Simulation summary

## Cu6LuO8 [Fm-3m, No. 225], (111) surface
r2SCAN+U+rVV10 results
remark: may be polar
surface formation energy: 1.0 J m⁻²

## TiBaN2 [P4/nmm, No. 129]
r²SCAN results
ρ_calc: 5.54 g cm⁻³
energy above the convex hull of competing phases: -117 meV per atom
atomisation energy per atom: 5.59 eV atom⁻¹

## Ti3Bi2La2O12 [Pc, No. 7]
r²SCAN results
formation energy from the elements: -3.0 eV atom⁻¹

## AlCo4Si3 [R3, No. 146], (2-1-13) surface
r²SCAN results
surface formation energy: 2.1 J m⁻²

## InNaTe2 [R-3m, No. 166]
HSE results
calculated VBM–CBM gap: 0.5 eV

## ZnPtHf [Pnma, No. 62]
GGA-PBEsol results
magnetization M: 0.0 μB/atom

## ZnTb5S4 [I4/m, No. 87]
r²SCAN results
bulk modulus K: 88 GPa

## Mg2ZnSeS2 [Cmc21]
HSE06+D3 results
V/N: 22 Å³/atom

## Ru63Zn [Fmm2]
r²SCAN results
V/N: 14 Å³/atom

## AlGdCaO4 [I4mm, No. 107]
HSE results
calculated VBM–CBM gap: 5.0 eV
experimental value: AlGdCaO4 (I4/mmm): band gap = 4.5 eV (single crystal)

## MgLa4 [I4/mmm, No. 139], (001) surface
r²SCAN results
E_ad of H using r²SCAN: -0.77 eV
E_ad of Cl using r²SCAN: -3.12 eV
E_ads(H) − E_ads(Cl) (r2SCAN): 2.35 eV

## Cu2HfSe3 [C2/m]
an optimally tuned hybrid with spin-orbit coupling results
calculated VBM–CBM gap: 1.4 eV

## SnAuLi2 [F-43m, No. 216]
r²SCAN results
V/N: 17 Å³/atom
experimental value: volume = 16.68 Å³/atom (diffraction)

## Mo8InY7F48 [R-3, No. 148]
r2SCAN+U results
remark: the magnetic order is undecided
maximum local magnetic moment: 1.76 Bohr magnetons
net magnetization: 0.00 T
E(lowest non-FM order) − E(FM): 0.0 meV per magnetic atom

## Cd8Mg8OTe3Se12 [C2, No. 5]
HSEsol results
magnetization M: 0.0 μB/atom

## IrCoLa2O6 [P2_1/c, No. 14], (011) surface
r²SCAN results
surface formation energy: 1.3 J m⁻²